DFT results

Measurements on unstrained Sn (white tin (β, body-centred tetragonal), I41/amd) find a density of 7.3 g/cm³. Measurements on unstrained Sn (β (tetragonal), I41/amd) find a = 5.832, c = 3.182 Å. With PBEsol, we obtain for beta-tin (space group I4_1/amd) (ε_biax = -1% in the (001) plane) an a of 5.770 Å, a c-axis length of 3.182 Å, a theoretical density of 7.444 g/cc, an average nearest-neighbor distance of 2.993 Å, a minimum first-shell distance around Sn of 2.993 Å and a longest Sn–X distance (X = first-shell neighbor) of 3.182 Å.
As measured, GeO2 (P42/mnm) at ambient pressure has a = 4.396 Å (298 K, X-ray powder diffraction). As measured, GeO2 (tetragonal, P42/mnm) at ambient pressure has a density of 6.239 g/cm³ (298 K). With PBEsol, we obtain for argutite (germania) (P = 6 GPa) an a of 4.384 Å, a c-axis length of 2.874 Å, a theoretical density of 6.291 g/cc, an average nearest-neighbor distance of 1.876 Å, a minimum first-shell distance around Ge of 1.876 Å and a longest Ge–X distance (X = first-shell neighbor) of 1.894 Å.
In experiments on ReB2 (P63/mmc), a = 2.9, c = 7.478 Å (diffraction) and the density is 12.68 g/cm³ (hexagonal, theoretical density from lattice). With r²SCAN, we obtain for hexagonal rhenium diboride (space group P6_3/mmc) an a of 2.904 Å, a c-axis length of 7.457 Å, a theoretical density of 12.68 g/cc and an average nearest-neighbor distance of 1.956 Å.
In experiments on BaSi (Cmcm), a = 5.028, b = 11.929, c = 4.131 Å (diffraction, on the paper's own axes) and the density is 4.433 g/cm³ (X-ray). Calculations on barium monosilicide (BaSi) (space group Cmcm) with PBEsol yield an a of 4.938 Å, a cell parameter along the b axis of 11.94 Å, a c-axis length of 4.074 Å, a theoretical density of 4.573 g/cc and an average nearest-neighbor distance of 2.907 Å.
In experiments on unstrained Mg3Sb2 (P-3m1), the density is 3.99 g/cm³. In experiments on unstrained Mg3Sb2 (trigonal, CaAl2Si2-type, P-3m1), a = 4.562, c = 7.229 Å (299.45 K, synchrotron powder XRD). Calculations on trigonal magnesium antimonide (ε_biax = +3% in the (0001) plane) with r²SCAN yield an a of 4.705 Å, a c-axis length of 7.130 Å, a theoretical density of 3.844 g/cc, an average nearest-neighbor distance of 2.934 Å, a minimum first-shell distance around Sb of 2.875 Å and a longest Sb–X distance (X = first-shell neighbor) of 3.172 Å.
Experiment gives CaFCl (PbFCl type, P4/nmm) at ambient pressure a = 3.894, c = 6.818 Å (single crystal, X-ray diffraction). With PBEsol, we obtain for rorisite (CaFCl) (space group P4/nmm) (at 2 GPa) an a of 3.813 Å, a c-axis length of 6.657 Å, a theoretical density of 3.243 g/cc, an average nearest-neighbor distance of 2.512 Å, a minimum first-shell distance around Ca of 2.317 Å and a longest Ca–X distance (X = first-shell neighbor) of 2.317 Å.
As measured, unstrained GaSb (F-43m) has a density of 5.6137 g/cm³ (single crystal, 298 K). As measured, unstrained GaSb (zincblende, F-43m) has a = 6.12 Å (293 K). With PBEsol, we obtain for gallium antimonide-I (+2.25% strain applied along the [111] axis) an a of 6.137 Å, a theoretical density of 5.505 g/cc, an average nearest-neighbor distance of 2.651 Å, a minimum first-shell distance around Sb of 2.651 Å, a longest Sb–X distance (X = first-shell neighbor) of 2.678 Å and an average lateral strain of -0.438 %.
With PBEsol, we obtain for InGaN2 (space group P3m1) (-2% biaxial strain in the (0001) plane) an a of 3.284 Å, a c-axis length of 5.559 Å, a theoretical density of 6.799 g/cc, an average nearest-neighbor distance of 1.979 Å, a minimum first-shell distance around In of 2.085 Å and a longest In–X distance (X = first-shell neighbor) of 2.156 Å.
Experiment gives PtAl2 (Fm-3m) a = 5.92 Å (cF12) and a density of 7.963 g/cm³ (X-ray). With PBEsol, we obtain for CaF2-type platinum dialuminide an a of 5.897 Å, a theoretical density of 8.067 g/cc, an average nearest-neighbor distance of 2.553 Å, a minimum first-shell distance around Pt of 2.553 Å and a longest Pt–X distance (X = first-shell neighbor) of 2.553 Å.
In experiments on unstrained Y (hcp, P63/mmc), the density is 4.47 g/cm³ (293 K). In experiments on unstrained Y (α, P63/mmc), a = 3.648, c = 5.732 Å (298 K). With PBEsol, we obtain for hcp yttrium (ε_biax = -1.5% in the (11-20) plane) an a of 3.567 Å, a c-axis length of 5.513 Å, a theoretical density of 4.802 g/cc, an average nearest-neighbor distance of 3.447 Å, a minimum first-shell distance around Y of 3.447 Å and a longest Y–X distance (X = first-shell neighbor) of 3.634 Å.
In experiments on LiAlSi (F-43m), a = 5.922 Å (MgAgAs type). With PBEsol, we obtain for LiAlSi (space group F-43m) an a of 5.913 Å, a theoretical density of 1.992 g/cc, an average nearest-neighbor distance of 2.561 Å, a minimum first-shell distance around Li of 2.561 Å and a longest Li–X distance (X = first-shell neighbor) of 2.561 Å.
In experiments on unstrained Ti2InC (P63/mmc), a = 3.134, c = 14.077 Å (polycrystal, X-ray diffraction) and the density is 6.2 g/cm³ (theoretical density from lattice parameters). With PBEsol, we obtain for Ti2InC MAX phase (ε_biax = -1% in the (0001) plane) an a of 3.077 Å, a c-axis length of 14.10 Å, a theoretical density of 6.397 g/cc, an average nearest-neighbor distance of 2.320 Å, a minimum first-shell distance around Ti of 2.095 Å and a longest Ti–X distance (X = first-shell neighbor) of 2.095 Å.
Experimentally, unstrained PtSn2 (Fm-3m) has a = 6.439 Å (diffraction). With PBEsol, we obtain for fluorite-type PtSn2 (+3% strain applied along the [111] axis) an a of 6.473 Å, a theoretical density of 10.61 g/cc, an average nearest-neighbor distance of 2.786 Å, a minimum first-shell distance around Pt of 2.786 Å, a longest Pt–X distance (X = first-shell neighbor) of 2.854 Å and an average lateral strain of -1.186 %.
Measurements on TaB2 (P6/mmm) at ambient pressure find a density of 12.6 g/cm³ (298 K). Measurements on TaB2 (hexagonal, P6/mmm) at ambient pressure find a = 3.088, c = 3.226 Å. With PBEsol, we obtain for AlB2-type TaB2 (space group P6/mmm) (at 2 GPa) an a of 3.080 Å, a c-axis length of 3.278 Å, a theoretical density of 12.50 g/cc, an average nearest-neighbor distance of 1.991 Å, a minimum first-shell distance around Ta of 2.418 Å and a longest Ta–X distance (X = first-shell neighbor) of 2.418 Å.
With PBEsol, we obtain for lanthanum yttrium oxide (LaYO3) (space group P-6m2) an a of 6.116 Å, a c-axis length of 3.128 Å, a theoretical density of 4.520 g/cc and an average nearest-neighbor distance of 2.323 Å.
Calculations on GaBAs2 (space group P-4m2) (ε_biax = -1% in the (001) plane) with PBEsol yield an a of 3.619 Å, a c-axis length of 5.420 Å, a theoretical density of 5.389 g/cc, an average nearest-neighbor distance of 2.203 Å, a minimum first-shell distance around B of 2.139 Å and a longest B–X distance (X = first-shell neighbor) of 2.139 Å.